First-principles data

We ran PET-MAD-S 1.6 (machine-learned potential) on ScInSe<sub>2</sub> (P-3m1, trigonal) (lattice fixed to that of ScInTe<sub>2</sub>) and found that its bulk modulus B is 21 GPa.

We ran HSE on Mn<sub>6</sub>ZnSn (P-6m2, hexagonal) (lattice fixed to that of Mn<sub>6</sub>ZnGe) and found that its theoretical band-gap energy is 0.00 eV.

We ran PET-MAD-S 1.6+D3(BJ) (machine-learned potential) on BaSrTl<sub>2</sub>I<sub>6</sub> (R3, rhombohedral) (under uniaxial strain of +4.5% in the [0001] direction) and found that its mean atomic volume is 49.2 Å³/atom.

We ran GGA-PBEsol on GaAl5P6 (P31m) (-0.5% uniaxial strain along [11-20]) and found that its static dielectric constant ε<sub>0</sub> is 10.9.

We ran r²SCAN on KTaN<sub>2</sub> (Fd-3m, cubic) and found that its mean atomic volume is 21.7 Å³/atom.

We ran GAM on Sc3IrRhPb (I4/mmm) and found that its formation energy from the elements is -0.56 eV/atom.

When Ni<sub>3</sub>Fe (I4/mmm, tetragonal) is calculated with r2SCAN+rVV10, the mean atomic volume is 10.7 Å³/atom. In experiments on Ni3Fe (Pm-3m), the volume is 11.14 Å³/atom (diffraction).

We ran mBEEF on PdAgBr<sub>6</sub> (C2/m, monoclinic) (remark: doubtful: it includes the strain energy of another functional's geometry) and found that its formation energy from the elements is -0.33 eV/atom.

We ran r²SCAN on Ga3BN3P (Cm) (at 6 GPa) and found that its electronic density of states near the Fermi level (within about 0.2 eV) is 0.018 states/eV per atom.

We ran SCAN on PbCdSn2S4 (P2/m) and found that its formation energy from the elements is -0.49 eV/atom.

We ran GGA-PBEsol on RhCo<sub>3</sub>N (Pm-3m, cubic) and found that its bulk modulus B is 243 GPa.

When TlNO<sub>2</sub> (P3<sub>1</sub>21, trigonal) ((0001) in-plane biaxial strain of +2.4%, no out-of-plane cell relaxation) is calculated with SG4, the strain energy is 1.637 meV atom⁻¹ and the mean biaxial stress (tension positive) is 1.060 GPa.

When VW<sub>3</sub>S<sub>4</sub>Se<sub>4</sub> (Imm2, orthorhombic) is calculated with r2SCAN+D3(BJ), the electronic density of states near the Fermi level (within about 0.4 eV) is 0.274 states/eV per atom.

We ran HSE on TiIr<sub>2</sub>Ga (I4/mmm, tetragonal) (under uniaxial strain of -1% in the [001] direction) and found that its mean atomic volume is 14.1 Å³/atom.

When Pt<sub>2</sub>In<sub>3</sub> (P-3m1, trigonal) (under uniaxial strain of -3% in the [0001] direction) is calculated with r²SCAN, the lattice parameter along the a axis is 4.621 Å, the unit cell dimension c is 5.418 Å, the density ρ is 12.18 g/cc, the mean NN distance is 2.693 Å, the shortest Pt–X distance (X in the first shell) is 2.665 Å and the maximum first-shell bond length around platinum is 3.175 Å. Measurements on unstrained Pt2In3 (D5_13, P-3m1) find a = 4.53, c = 5.51 Å.

When C<sub>7</sub>H<sub>4</sub>Br<sub>2</sub>S (P2<sub>1</sub>/m, monoclinic) is calculated with HSE06+D3(BJ) (remark: doubtful), the m<sub>h</sub>* (harmonic average over directions) is 0.832 m0.

We ran PBEsol+DMFT on MnCo5Ga6 (Immm) and found that its largest persistent d-electron local moment in the paramagnet is 1.436 Bohr magnetons, its instantaneous d-shell moment (maximum over sites) is 2.308 Bohr magnetons and its ratio of the quasiparticle effective mass to the band mass is 2.075.

We ran WC on Mg<sub>6</sub>Te<sub>5</sub>Se (C2/m, monoclinic) (-3.6% [010] uniaxial strain, lateral dimensions fixed) and found that its m<sub>h</sub>* (harmonic average over directions) is 0.304 m0, its strain energy is 10.51 meV atom⁻¹ and its σ<sub>uniaxial</sub> (tensile > 0) is -3.869 GPa.

We ran r²SCAN on In<sub>8</sub>Sb<sub>2</sub>AsP<sub>3</sub> (Pm, monoclinic) and found that its density ρ is 6.455 g/cc, its mean NN distance is 2.795 Å, its lattice parameter along the a axis is 6.949 Å, its lattice constant b is 4.019 Å, its unit cell dimension c is 12.47 Å and its conventional unit cell angle β is 100.8 °.

When SiGe (P-6m2, hexagonal) is calculated with HSE, the minimum optical phonon frequency ω<sub>min</sub> at the Γ point (imaginary modes negative) is 68.60 cm-1.

We ran DSH on C22H12N2O2S (P-1) (at 2 GPa) and found that its theoretical band-gap energy is 2.13 eV.

We ran r²SCAN on Mg2PAs3 (Cmc21) and found that its conduction-band effective mass is 0.47 m0.

We ran PET-OMat-S+D3(BJ) (machine-learned potential) on Al5Sb3Te3 (Pmm2) and found that its polycrystalline shear modulus in the Voigt-Reuss-Hill approximation is 21.77 GPa, its aggregate Young's modulus Y (VRH) is 55.08 GPa, its Poisson's ratio (Hill) is 0.265, its isotropic aggregate V<sub>P</sub> is 3.930 km s⁻¹, its aggregate shear-wave velocity V<sub>S</sub> is 2.222 km s⁻¹ and its Debye temperature Θ<sub>D</sub> from the average sound velocity is 236.2 K.

When YGa<sub>2</sub> (I4<sub>1</sub>/amd, tetragonal) is calculated with GGA-PBEsol, the formation energy from the elements is -0.71 eV/atom. In the lab, YGa2 (P6/mmm) shows a formation enthalpy of -204 kJ/mol (give or take 0.024, by direct synthesis calorimetry).

When CoPdNi<sub>4</sub> (C2/m, monoclinic) (under uniaxial strain of -1.5% in the [100] direction) is calculated with r²SCAN, the electronic density of states near the Fermi level (within about 0.2 eV) is 0.986 states/eV per atom, the spin polarization around the Fermi energy is -71.78 %, the highest spin moment of any atom is 2.028 Bohr magnetons, the strain energy is 1.209 meV atom⁻¹ and the σ<sub>uniaxial</sub> (tensile > 0) is -2.099 GPa.

We ran AM05 on Ca<sub>2</sub>IrZnC (P4/mmm, tetragonal) and found that its electronic density of states near the Fermi level (within about 0.2 eV) is 0.454 states/eV per atom.

We ran r²SCAN on Rh<sub>3</sub>Co<sub>4</sub>Ni (Pm, monoclinic) and found that its net magnetic moment μ is 1.37 Bohr magnetons per atom.

We ran GFN1-xTB (tight binding) on Ga<sub>2</sub>Al<sub>4</sub>P<sub>5</sub>As (Cm, monoclinic) and found that its minimum optical phonon frequency ω<sub>min</sub> at the Γ point (imaginary modes negative) is 65.65 cm-1.

We ran GGA-PBEsol on Pt<sub>7</sub>Ni (I4/mmm, tetragonal) (remark: not the ground state) and found that its electronic density of states near the Fermi level (within about 0.4 eV) is 1.562 states/eV per atom, its highest spin moment of any atom is 0.585 Bohr magnetons and its Γ-point frequency of the computational cell's topmost phonon branch is 214.1 cm-1.

We ran r²SCAN on Hf<sub>4</sub>NbGa<sub>3</sub> (I4/mmm, tetragonal) and found that its electronic density of states near the Fermi level (within about 0.2 eV) is 0.312 states/eV per atom.

We ran GGA-PBEsol on Ni<sub>2</sub>PdIn<sub>4</sub> (R-3m, rhombohedral) and found that its electronic density of states near the Fermi level (within about 0.2 eV) is 0.529 states/eV per atom, its polycrystalline shear modulus in the Voigt-Reuss-Hill approximation is 20.52 GPa, its aggregate Young's modulus Y (VRH) is 57.55 GPa, its elastic modulus C<sub>11</sub> is 110.1 GPa, its elastic modulus C<sub>12</sub> is 91.11 GPa and its elastic modulus C<sub>13</sub> is 90.93 GPa.

When In4BiSe3 (I4/mmm) is calculated with PET-MAD-S 1.6 (machine-learned potential), the elastic modulus C<sub>44</sub> is 19.77 GPa, the Poisson's ratio (Hill) is 0.311, the isotropic aggregate V<sub>P</sub> is 3.540 km s⁻¹, the aggregate shear-wave velocity V<sub>S</sub> is 1.853 km s⁻¹ and the Debye temperature Θ<sub>D</sub> from the average sound velocity is 206.4 K.